Calculated properties

When C15 LuRh2 (Fd-3m) is calculated with MS2, the lattice constant a is 7.389 Å. As measured, LuRh2 (Fd-3m) has a = 7.355 Å (diffraction).

When Ag5IO6 (R-3c) is calculated with r²SCAN+rVV10, the volume is 13.4 Å³/atom. When it is measured, the volume is 13.63 Å³/atom (diffraction).

We ran r²SCAN+D4 on hexagonal Pr2O3 and found that its formation energy is -3.60 eV/atom. In the lab, it shows a formation enthalpy of -1820 kJ/mol (A-type hexagonal, 298 K).

We ran HSE06+D3 on manganocolumbite (Nb2MnO6) (remark: D3 may have made this false; of the electrons alone, at long wavelengths) and found that its refractive index is 2.20 and its birefringence is 0.101.

We ran r²SCAN+rVV10, corrected for spin-orbit coupling on monoclinic Pb4B2O10S (P21/c, No. 14) and found that its formation energy is -1.76 eV/atom.

We ran GGA-PBE on CeOs4P12 (Im-3) and found that its net magnetic moment is 0.00 μB/atom.

When hexagonal CdSe is calculated with RPBE, the bulk modulus is 39 GPa. Experiment gives it a bulk modulus of 53.2 GPa (ultrasonics).

When NaCl-type CsF is calculated with HSEsol, the static dielectric constant is 9.2. Measurements on CsF (Fm-3m) find a static permittivity of 8.08 (NaCl structure, 300 K).

We ran SCAN on MnAl2O4 spinel (Fd-3m) and found that its isotropic shear modulus is 83.4 GPa, its isotropic Young's modulus is 220 GPa, its isotropic Poisson's ratio is 0.319, its elastic constant C11 is 281 GPa, its elastic constant C12 is 163 GPa and its elastic constant C13 is 163 GPa. Experimentally, MnAl2O4 (Fd-3m) has a shear modulus of 88.7 GPa (single crystal, Brillouin scattering), a C11 of 271.3 GPa (single crystal, Brillouin scattering) and a C12 of 164.8 GPa (single crystal, Brillouin scattering).

When B2 ZnTm is calculated with r²SCAN0, the formation energy is -0.39 eV/atom.

When orthorhombic Sn3CdCs2Se8 (P212121, No. 19) is calculated with BLYP (remark: it relaxed far from the starting structure), the lattice constant a is 8.367 Å, the lattice constant b is 14.899 Å and the lattice constant c is 19.755 Å. Measurements on Sn3CdCs2Se8 (P212121) find a = 7.934, b = 12.734, c = 18.539 Å (293 K, diffraction, on the paper's own axes).

When YAH (AlYO3) is calculated with r²SCAN, the cohesive energy is 6.77 eV per atom.

We ran revPBE on chalcopyrite CdGeAs2 (I-42d) and found that its volume is 26.9 Å³/atom.

When monoclinic BiVO8Se2 (P21/c, No. 14) is calculated with B3LYP (remark: it relaxed far from the starting structure), the lattice constant a is 7.401 Å, the lattice constant b is 7.226 Å, the lattice constant c is 29.232 Å and the cell angle β is 86.75 degrees.

We ran r²SCAN+D4 on A15 Nb3Ge and found that its volume is 16.9 Å³/atom. Measurements on Nb3Ge (Pm-3n) find a volume of 17.25 Å³/atom (diffraction).

We ran HSE06+D3 on orthorhombic Sb2S3 and found that its isotropic shear modulus is 22.8 GPa, its isotropic Young's modulus is 56.5 GPa, its isotropic Poisson's ratio is 0.240, its elastic constant C11 is 48.9 GPa, its elastic constant C12 is 18.5 GPa and its elastic constant C13 is 14.8 GPa.

When monoclinic Ca4LaO10B3 (Cm, No. 8) is calculated with revPBE, the calculated least direct gap is 4.36 eV.

We ran RPA on ScNi2 (Fd-3m) (on the r2SCAN structure) and found that its cohesive energy is 4.63 eV per atom.

When zircon VLuO4 is calculated with PBE0, the calculated least direct gap is 5.36 eV. As measured, VLuO4 (I41/amd) has a band gap of 3.87 eV (luminescence excitation spectra).

When 211 MAX phase AlTa2C is calculated with SCAN, the lattice constant a is 3.062 Å and the lattice constant c is 13.857 Å. In experiments on AlTa2C (P63/mmc), a = 3.07, c = 13.8 Å (MAX phase).

When monoclinic In2Na2SiS6 (Cc, No. 9) (on the r2SCAN structure) is calculated with HISS, the calculated least direct gap is 3.99 eV. Measurements on it find a band gap of 3.27 eV (monoclinic).

We ran PBE0 on beta-MnS (F-43m) and found that its calculated least direct gap is 4.23 eV.

We ran rVV10 on tetragonal Ir2EuSi2 (I4/mmm, No. 139) and found that its lattice constant a is 4.152 Å and its lattice constant c is 10.209 Å. In the lab, Ir2EuSi2 (I4/mmm) shows a = 4.084, c = 10.111 Å (300 K, synchrotron powder diffraction).

When Pb7Bi4Se13 (C2/m) (on the r2SCAN+rVV10 structure) is calculated with r²SCAN+rVV10 with independent particles and HSE06's gap, where absorption reaches 1 per μm, the calculated optical gap is 1.38 eV. As measured, it has a band gap of 0.29 eV (monoclinic).